First-principles data

* NiO5Sc2 (P-1, triclinic): r²SCAN+U magnetic moment per atom 0.00 μB/atom
* SrY2ZnO5 (Pna21): r²SCAN+rVV10 magnetic moment per atom 0.00 μB/atom
* CdI2-type PdTe2: DFT (r2SCAN) magnetic moment per atom 0.00 μB/atom
* B2CLiN (Pnma, orthorhombic): DFT (r2SCAN) magnetic moment per atom 0.00 μB/atom
* Sc3Se3S (Amm2): r²SCAN+rVV10 magnetic moment per atom 0.00 μB/atom
* Mn4PtAl2B4O12 (I-42m): r²SCAN+U magnetic moment per atom 0.00 μB/atom
* IrMg6O8 (Fm-3m, cubic): DFT (r2SCAN) (remark: the magnetic order is undecided) magnetic moment per atom 0.07 μB/atom
* Bi2FeO5 (P21, monoclinic): r²SCAN+U magnetic moment per atom 0.00 μB/atom
* Au2TcTl5 (I4/mcm, tetragonal): DFT (r2SCAN) magnetic moment per atom 0.26 μB/atom
* Sc3Se5 (C2, monoclinic): r²SCAN+rVV10 magnetic moment per atom 0.00 μB/atom
* MnPr2Te5Tl (Pbam, orthorhombic): DFT (r2SCAN) (remark: 4f moments left out; the magnetic order is undecided) magnetic moment per atom 0.44 μB/atom
* HfS5Zn3 (Pm, monoclinic): r²SCAN+rVV10 magnetic moment per atom 0.00 μB/atom
* GeLa2MgO6 (Fdd2, orthorhombic): DFT (r2SCAN) magnetic moment per atom 0.00 μB/atom
* O3Ta2 (R-3, rhombohedral): r²SCAN+rVV10 magnetic moment per atom 0.00 μB/atom
* GeMoO6Ti (Pc, monoclinic): r²SCAN+U magnetic moment per atom 0.00 μB/atom
* Fe17O32Ti7 (P1, triclinic): r²SCAN+U magnetic moment per atom 1.07 μB/atom
* Ca2Ga(CN2)2N (P3): DFT (r2SCAN) magnetic moment per atom 0.00 μB/atom
* GeTe4Tm2 (P2, monoclinic): r²SCAN+rVV10 (remark: 4f moments left out) magnetic moment per atom 0.00 μB/atom
* CrCuF6Sr (P-31c, trigonal): r²SCAN+U (remark: the magnetic order is undecided) magnetic moment per atom 0.33 μB/atom
* CsPa2RbTe6 (Fm-3m, cubic): r²SCAN+rVV10 magnetic moment per atom 0.00 μB/atom
* Au6Ti (P4/n, tetragonal): DFT (r2SCAN) (remark: the magnetic order is undecided) magnetic moment per atom 0.02 μB/atom
* GeTa2O7 (P42/mmc): r²SCAN+rVV10 magnetic moment per atom 0.00 μB/atom
* 2H delafossite CuFeO2: r²SCAN+U magnetic moment per atom 0.00 μB/atom [experiment: CuFeO2 (delafossite, rhombohedral, R-3m): saturation moment per atom = 1.25 μB (powder, in a saturating field, 8 K, pulsed-field magnetization)]
* CuCoIn2Se5 (Pm): r²SCAN+rVV10 magnetic moment per atom 0.00 μB/atom